First-principles data

DFT-PBEsol run on CsCl-type PbSe, under an applied pressure of 4 GPa finished: V/N = 23.9 A^3/atom; vs measured: PbSe (Fm-3m) at ambient pressure: volume = 28.71 Å³/atom (diffraction)
AK13 run on orthorhombic MgSiN2 [Pna21], under an applied pressure of 6 GPa finished: m_h* (harmonic average over directions) = 1.645 m₀, median photon energy hν for optical transitions = 10.86 eV
hybrid DFT (HSE06) run on TiAg2Al [P4/mmm], on the lattice of TiCu2Al finished: wavenumber of the lowest-lying optical phonon at the Brillouin zone centre (negative if imaginary) = 130.1 1/cm
SevenNet-l3i5+D3(BJ) (machine-learned potential) run on BaSrY2O5 [P-1], P-1 atomic arrangement with 0% mixed pairs finished: V/N = 16.8 A^3/atom
MACE-MPA-0 (machine-learned potential) run on Nb5Fe4Au [P4/mmm] finished: wavenumber of the lowest-lying optical phonon at the Brillouin zone centre (negative if imaginary) = 23.54 1/cm
r²SCAN+D3(BJ) run on I [I4/mmm], under an applied pressure of 4 GPa finished: dilatation ΔV/V = -14.18 %
DFT-PBEsol run on CrHgO2 [R-3m], ↑↓↑↓ spin order finished: density of states within about 0.4 eV of the Fermi energy = 0.678 states/eV per atom, maximum local spin moment = 2.183 μ_B, relative energy (ferromagnetic start = 0) = 86.59 meV per Cr atom
DFT-PBEsol run on ordered In2.5Ga0.5Se4 [I-4] finished: ΔE_f = -0.44 eV/atom
DFT (LDA) run on Fe3C [R-3c], up-up-down magnetic order finished: magnetic moment per atom = 0.33 μ_B/atom; vs measured: Fe3C (cementite, Pnma): saturation moment per atom = 1.2 μB (291 K, average per Fe atom at 18 C)
PBEsol+D3 run on Ga2Te2S3 [C2/m] (remark: doubtful: it relaxed to a cell whose proportions differ from the given one's by over 8%) finished: ΔE_f = -0.42 eV/atom
PET-MAD-S 1.6 (machine-learned potential) run on B5P3As2 [C2] finished: ΔE_f = -0.33 eV/atom
DFT-PBEsol run on Co5Al6 [Immm] finished: V/N = 12.1 A^3/atom